According to DFT (PBEsol), Ca2 Cu1 (No. 62) has a volume of 29.0 Å³ per atom.
At the DFT (PBEsol) level, Al2 In1 N4 Y1 (No. 10) shows a volume of 10.8 Å³ per atom.
At the BKS (force field) level, O2 Si1 (No. 141) (at 1.5 GPa) shows a volume of 8.2 Å³ per atom. In experiments on O2 Si1 (P3221) at ambient pressure, the volume is 12.54 Å³/atom (diffraction).
At the DFT (PBEsol) level, Ge3 Sn1 (No. 11) (+0.8% biaxial strain in the (001) plane) shows a volume of 25.9 Å³ per atom.
At the PET-OMat-S (machine-learned potential) level, anti-NiAs-type NbN (started as P63/mmc) shows a volume of 10.9 Å³ per atom. As measured, it has a volume of 10.55 Å³/atom (diffraction).
According to r2SCAN meta-GGA, F2 Nb1 Te1 (No. 123) (+1.2% biaxial strain in the (001) plane) has a volume of 22.9 Å³ per atom.
At the PET-OMat-S (machine-learned potential) level, Mg2STe (P3m1) (at 1.5 GPa) shows a volume of 27.4 Å³ per atom.
At the PET-OMAD-S (machine-learned potential) level, Ga1 N4 Sc3 (No. 12) shows a volume of 10.7 Å³ per atom.